{"compound": "beta-PbO", "space_group": "Pbcm", "system": "-1.6% uniaxial strain along [001]", "method": "DFT-LDA", "mean electron effective mass [electron masses]": 0.38}
{"compound": "Cd4SSe2Te", "space_group": "No. 115", "system": "ε_[001] = -1%, uniaxial", "method": "r2SCAN meta-GGA", "mean electron effective mass [electron masses]": 0.10}
{"compound": "MgSn2P2", "space_group": "No. 166", "method": "PET-MAD-S 1.6 (machine-learned potential)", "formation energy [eV per atom]": -0.27}
{"compound": "CaZrO3 (calcium zirconate)", "space_group": "No. 127", "method": "TASK", "median energy of the optical transitions [eV]": 9.912}
{"compound": "C6H8As2O4S", "space_group": "P21/m", "method": "TASK", "hole mass (harmonic mean over directions) [m_e]": 0.866}
{"compound": "Rb4RuO4", "space_group": "No. 12", "method": "GW (G0W0 from r2SCAN)", "calculated band gap [eV]": 2.29}
{"compound": "Hf6PtAl2", "space_group": "P-62m", "system": "+0.8% uniaxial strain along [1-100]", "method": "SevenNet-l3i5 (machine-learned potential)", "volume [Å³ per atom]": 20.4}
{"compound": "hexagonal nickel selenide", "method": "PET-OMat-S (machine-learned potential)", "shear modulus (Hill average) [GPa]": 27.38, "Young's modulus (Hill average) [GPa]": 75.85, "elastic constant C11 [GPa]": 151.8, "elastic constant C12 [GPa]": 98.25, "elastic constant C13 [GPa]": 83.43, "elastic constant C33 [GPa]": 158.0}
{"compound": "SnPt3Te8", "space_group": "P2/m", "method": "DFT (PBEsol)", "density [g/cm³]": 9.362, "mean distance to the nearest neighbour [Å]": 2.720}
{"compound": "Ca2OsBiO6", "space_group": "R-3", "system": "-1% biaxial strain in the (0001) plane", "method": "DFT (PBEsol)", "net magnetic moment [μB per atom]": 0.29}
{"compound": "rocksalt tin selenide", "space_group": "No. 225", "system": "(111) biaxial strain, ε = +2.25%", "method": "WC", "energy relative to the unstrained cell [meV/atom]": 5.901, "mean in-plane stress, positive in tension [GPa]": 1.670}
{"compound": "Zr8V", "space_group": "No. 139", "method": "HSE06 hybrid DFT", "remark": "not the ground state; doubtful", "calculated band gap [eV]": 0.00}
{"compound": "C10H8Br2F2N2Pd", "space_group": "No. 2", "system": "at 1 GPa", "method": "rVV10", "volume [Å³ per atom]": 11.2}
{"compound": "SnAu2SbBi2", "space_group": "No. 8", "system": "at 1 GPa", "method": "HISS+SOC", "remark": "doubtful: the k-mesh, or the interpolation on it, may be too coarse", "density of states within about 0.2 eV of the Fermi level [states/eV per atom]": 0.278}
{"compound": "FeGa", "space_group": "No. 221", "method": "DFT-LDA", "volume [Å³ per atom]": 11.4, "experiment": "FeGa (R-3m): volume = 13.33 Å³/atom (diffraction)"}
{"compound": "YScInN3", "space_group": "No. 44", "system": "ε_[001] = +0.75%, uniaxial", "method": "MS2", "remark": "doubtful", "hole mass (harmonic mean over directions) [m_e]": 0.621}